Na2BaMnP2O8 (P-3m1): calculated and measured properties

Lattice constant c
- calculated, HSE06: 7.065 Å
- experiment: 7.1 Å (trigonal, triangular Mn layers, single crystal X-ray diffraction)

Lattice constant a
- calculated, HSE06: 5.416 Å
- experiment: 5.376 Å (trigonal, triangular Mn layers, single crystal X-ray diffraction)